Computed values

| compound | space group | method | mean atomic volume [Å³ per atom] | measured |
|---|---|---|---|---|
| CaZn₂As₂ | No. 164 | hybrid DFT (HSE06) | 21.1 | volume 21.03 Å³/atom (diffraction) |
| Tm4As3Se | I4/mmm | DFT (r2SCAN) | 23.1 | - |